Computed values

- H4Rb4SSe2Te (Cm), in the unit cell of Cs4H4TeSSe2: r2SCAN mean NN distance 2.114 Å, first-shell ⟨d⟩ at the Rb site 3.719 Å
- RhNiSb (P4/nmm): PET-OMat-S (machine-learned potential) bulk modulus B 161 GPa
- B2LaRuZn (I-4m2): HSE06 lowest Γ-point phonon frequency excluding acoustic modes (imaginary reported as negative) 93.71 cm^-1
- TaGa (Cmmm): OFR2 V/N 16.1 A^3/atom
- BaF6Sn (R-3m), ε_[11-20] = +2%, uniaxial: HSE06 V/N 15.6 A^3/atom
- GeNi2 (P63/mmc), +1% biaxial strain parallel to (11-20), zero out-of-plane strain: vdW-DF3-opt1 electronic density of states near the Fermi level (within about 0.2 eV) 0.625 states/eV per atom
- MgPbSn2Te4 (P2/m): PET-OMAD-S (machine-learned potential) Voigt–Reuss–Hill shear modulus 23.17 GPa, VRH-averaged elastic modulus E 58.72 GPa, Hill-averaged Poisson ratio 0.267, speed of sound (longitudinal, polycrystalline) 3.307 km/s, speed of sound (shear waves, polycrystal) 1.864 km/s, ΘD (elastic) 197.6 K
- ordered Ga0.5Al0.5P (P-4m2): PET-OMat-S (machine-learned potential) V/N 20.9 A^3/atom
- W2Mo2GeSi7 (P4mm): PBEsol calculated E_gap 0.00 eV
- Nb2Pt3 (I4/mmm): PET-OMat-S (machine-learned potential) bulk modulus B 216 GPa
- Tl4SbBi3 (P-43m), on the lattice of In4SbBi3: AM05 (remark: without LO-TO splitting) maximum zone-center phonon frequency (no LO-TO splitting) 147 cm^-1
- Ba2OPo (P4/nmm): HSE06 ΘD (elastic) 166.9 K
- HfSe3 (P21/m), biaxial ε∥ = -1%, (001) plane: rVV10 V/N 24.1 A^3/atom
- ordered CuIn0.5Al0.5SeS (P1): r2SCAN+D3(BJ)-ATM formation enthalpy -0.74 eV per atom
- CsCl-type MnNi, ε_[111] = +3%, uniaxial: HSE06 lowest Γ-point phonon frequency excluding acoustic modes (imaginary reported as negative) 226.0 cm^-1
- NaNbSe2 (P63/mmc): PBEsol elastic constant C33 114.4 GPa, elastic constant C44 37.20 GPa, Hill-averaged Poisson ratio 0.240, speed of sound (longitudinal, polycrystalline) 4.688 km/s, speed of sound (shear waves, polycrystal) 2.743 km/s, ΘD (elastic) 333.7 K
- ordered In0.5Ga1.5NAs (R3m): r2SCAN lowest Γ-point phonon frequency excluding acoustic modes (imaginary reported as negative) 35.84 cm^-1
- post-perovskite CaO3Sn: PBEsol V/N 12.1 A^3/atom; vs observed: CaO3Sn (Pm-3m): volume 10.97 Å³/atom (diffraction)
- In2Al3As3Bi2 (Imm2): r2SCAN V/N 28.5 A^3/atom
- GaPd2Y (P63/mmc), P = 9 GPa: r2SCAN V/N 17.4 A^3/atom
- CSi5 (P2/m): r2SCAN Voigt–Reuss–Hill shear modulus 77.57 GPa, VRH-averaged elastic modulus E 188.8 GPa, Hill-averaged Poisson ratio 0.217, empirically predicted hardness HV 11.71 GPa, speed of sound (longitudinal, polycrystalline) 9.175 km/s, speed of sound (shear waves, polycrystal) 5.514 km/s
- F5Fr2Rh (P4/mmm), biaxial ε∥ = -3%, (001) plane: r2SCAN unit cell dimension a 6.553 Å, c-axis length 4.101 Å, mass per unit volume 6.072 g/cm3, mean NN distance 2.269 Å, shortest Rh–neighbor distance in the first coordination shell 1.975 Å, longest Rh bond length in the first coordination shell 2.050 Å
- CuAu-ordered AlCuSe2 (P-4m2): vdW-DF-cx lowest Γ-point phonon frequency excluding acoustic modes (imaginary reported as negative) 65.95 cm^-1
- Cu8In2NiPd (Immm): vdW-DF2 V/N 15.3 A^3/atom